Simulation summary

inverse perovskite Ba₃SiO, for T = 300 K by r2SCAN+rVV10 → lattice thermal conductivity (a) 1.4 W/(m K), lattice thermal conductivity (b) 1.5 W/(m K), lattice thermal conductivity (c) 1.6 W/(m K) [experiment: thermal conductivity = 1 W/(m K) (polycrystal, 87% dense, 300 K, less the electrons' part, laser flash)]
orthorhombic molybdenum diphosphide (Cmc2₁) by DFT-r2SCAN → resistivity at 300 K (a) 45 μΩ cm, resistivity at 300 K (b) 54 μΩ cm, resistivity at 300 K (c) 29 μΩ cm [experiment: resistivity = 25.78 μΩ cm (orthorhombic Cmc21, single crystal, 300 K, four-probe resistivity)]
trigonal Rb₂MgFeH₆ (P3̄m1) by DFT-r2SCAN (remark: without LO-TO splitting) → highest zone-center phonon 1563 cm-1
orthorhombic Au₂SnS₃ (Cmc2₁) by DFT-r2SCAN → refractive indices for light polarised (along a) 2.326, refractive indices for light polarised (along b) 2.691, refractive indices for light polarised (along c) 2.682
orthorhombic La(CN₂)F (Cmcm) by DFT-r2SCAN → nearest neighbours (C–N) 1.22 Å, nearest neighbours (La–F) 2.58 Å
monoclinic ordered Mg₀.₅Cd₀.₅Te (Pm) by r2SCAN+rVV10 and r2SCAN (remark: signs depend on the cell's orientation) → piezoelectric stress coefficient (e31) -0.03 C/m², piezoelectric stress coefficient (e32) -0.02 C/m², piezoelectric stress coefficient (e33) 0.04 C/m², piezoelectric stress coefficient (e35) -0.02 C/m²
trigonal Rb₆OTe₂ (P3̄m1), for T = 300 K by r2SCAN+rVV10 → frequency below which heat is carried (50%) 30 cm-1, frequency below which heat is carried (90%) 76 cm-1
LaCrO4 (I41/amd) by r2SCAN+U → rms displacement along one axis at 298 K (La) 0.082 Å, rms displacement along one axis at 298 K (Cr) 0.080 Å, rms displacement along one axis at 298 K (O) 0.114 Å